Au2PdIn (P3m1)
functional: PBEsol
K_0: 135 GPa

Cs2AgYBr6 (Fm-3m)
functional: PBEsol
volume: 34 A^3/atom

fluorite-type strontium dichloride (Fm-3m), under biaxial strain of +3% in the (001) plane
functional: PBEsol
remark: without LO-TO splitting
top zone-centre optical mode: 188 cm^-1

beta-Sn (I41/amd), -1% biaxial strain in the (001) plane
functional: PBE
density of electronic states g(E) within roughly 0.2 eV on either side of the Fermi level: 0.455 states/eV per atom
mean Fermi speed: 12.97 10⁵ m/s

Li2ClF (P4/mmm)
functional: rSCAN
remark: doubtful
hole conductivity effective mass (directional harmonic mean): 0.973 m_0

L12 scandium trialuminide, under biaxial strain of +2.4% in the (111) plane
functional: PBE
density of electronic states g(E) within roughly 0.2 eV on either side of the Fermi level: 0.356 states/eV per atom
mean Fermi speed: 6.598 10⁵ m/s
strain energy per atom: 11.09 meV per atom
average in-plane stress (tensile positive): 4.106 GPa

AgCuTi2 (P3m1)
functional: r2SCAN
volume: 16 A^3/atom

antifluorite Mg2Sn (Fm-3m), at 2 GPa
functional: r2SCAN
volume: 25 A^3/atom
experiment: Mg2Sn (Fm-3m) at ambient pressure: volume 25.73 Å³/atom (diffraction)

Al2PAs (P-4m2), +2% biaxial strain in the (001) plane, other dimensions held
functional: PBE
hole conductivity effective mass (directional harmonic mean): 0.264 m_0
strain energy per atom: 8.955 meV per atom
average in-plane stress (tensile positive): 3.101 GPa

w-aluminium nitride, biaxially strained by +2% in the (0001) plane, cell otherwise fixed
functional: LDA
hole conductivity effective mass (directional harmonic mean): 0.642 m_0

ordered Ti0.5Hf0.5C (P4/mmm)
functional: PBEsol
Debye temperature from elastic constants: 655.7 K

BN (Fmm2), at 4 GPa
functional: r2SCAN
CBM effective mass: 0.44 m_0

magnesium aluminium oxide spinel (Fd-3m)
functional: HSE06@PBE
calculated E_g: 7.1 eV

sodium iodide (NaI) (Fm-3m)
functional: PBE
hole conductivity effective mass (directional harmonic mean): 0.814 m_0
Hill-averaged shear modulus G_H: 8.35 GPa
VRH Young's modulus: 21.17 GPa
C11: 29.67 GPa
C12: 7.92 GPa
experiment: shear modulus 8.5 GPa (cubic, 293 K, polycrystal average from single-crystal data), Young's modulus 22 GPa, C11 30.35 GPa (single crystal), C12 8.9 GPa (NaCl type, single crystal, 298 K)

BeSnS2 (P-4m2), at the lattice parameters of BeZnS2
functional: PBEsol
density of electronic states g(E) within roughly 0.2 eV on either side of the Fermi level: 0.344 states/eV per atom
mean Fermi speed: 5.142 10⁵ m/s

ordered MgS0.5Se0.5 (P3m1)
functional: HSE06
calculated smallest direct gap: 3.889 eV

ordered Cd0.5Zn0.5Se (P3m1)
functional: PBEsol
volume: 25 A^3/atom

B2 AgCd, +2.4% [111] uniaxial strain
functional: LDA
volume: 17 A^3/atom
experiment: unstrained AgCd (Pm-3m): volume 18.46 Å³/atom (diffraction)

KNa (Pm-3m)
functional: PBEsol
remark: doubtful
ν_VRH: 0.313

InAl2N3 (I-4m2)
functional: LDA
calculated smallest direct gap: 1.959 eV

zinc blende gallium monoarsenide, under biaxial strain of +1.5% in the (001) plane
functional: PBEsol
volume: 23 A^3/atom
experiment: unstrained GaAs (F-43m): volume 22.59 Å³/atom (diffraction)

zinc monoxide (ZnO) (F-43m), under biaxial strain of +0.75% in the (001) plane
functional: PBEsol
remark: without LO-TO splitting
top zone-centre optical mode: 385 cm^-1
experiment: ZnO (P63mc): highest zone-centre phonon 552 cm⁻¹ (the silent B1 mode, at 10 K, by inelastic neutron scattering, on a single crystal)

zinc blende gallium monophosphide, under biaxial strain of +0.5% in the (001) plane
functional: PBEsol
D_calc: 4.139 g/cm^3
average nearest-neighbor distance: 2.359 Å
shortest P nearest-neighbour distance: 2.359 Å
distance from P to its farthest first-shell neighbor: 2.359 Å
lattice strain Δd/d_0 of the (001) planes: -0.504 %
experiment: unstrained GaP (zincblende, F-43m): density 4.14 g/cm³ (300 K)

rutile magnesium difluoride (P42/mnm)
functional: PET-OMAD-S (machine-learned potential)
remark: without LO-TO splitting
top zone-centre optical mode: 500 cm^-1
experiment: highest zone-centre phonon 511.2 cm⁻¹ (rutile, single crystal, 300 K, Raman spectroscopy)

HfMoN2 (P-6m2)
functional: r2SCAN
remark: doubtful
room-temperature resistivity: 76 μΩ cm

WRuN (P4/nmm), on the lattice of TaRuN
functional: revTPSS
density of electronic states g(E) within roughly 0.2 eV on either side of the Fermi level: 0.794 states/eV per atom

CdZn2Se3 (I-4m2)
functional: PBEsol
volume: 24 A^3/atom

ordered Ga0.5Al0.5P (P3m1)
functional: PBEsol
volume: 20 A^3/atom

hcp Hf (P63/mmc)
functional: PET-OMAD-S (machine-learned potential)
Hill-averaged shear modulus G_H: 45.24 GPa
VRH Young's modulus: 117.1 GPa
C11: 154.2 GPa
C12: 62.71 GPa
C13: 61.53 GPa
C33: 175.7 GPa
experiment: shear modulus 56 GPa (293 K), Young's modulus 138 GPa (hexagonal, 298 K), C11 181.1 GPa (single crystal, 298 K), C12 74.7 GPa (hcp, single crystal, 73 K, contains 4.1 mass% Zr), C13 66 GPa (hcp, single crystal, 173 K, contains 4.1 mass% Zr), C33 196.9 GPa (α, hcp, single crystal, 298 K, adiabatic)

NiRuCu2 (I4/mmm)
functional: MACE-MPA-0 (machine-learned potential)
Hill-averaged shear modulus G_H: 63.44 GPa
VRH Young's modulus: 170.8 GPa
C11: 222.9 GPa
C12: 178.2 GPa
C13: 158.4 GPa
C33: 226.2 GPa

HfSiC2 (P3m1), under biaxial strain of +1.6% in the (0001) plane
functional: optB88-vdW
CBM effective mass: 0.34 m_0

LiAg (Pm-3m), at the lattice parameters of MgAg
functional: PBEsol
remark: doubtful
mean Fermi speed: 9.027 10⁵ m/s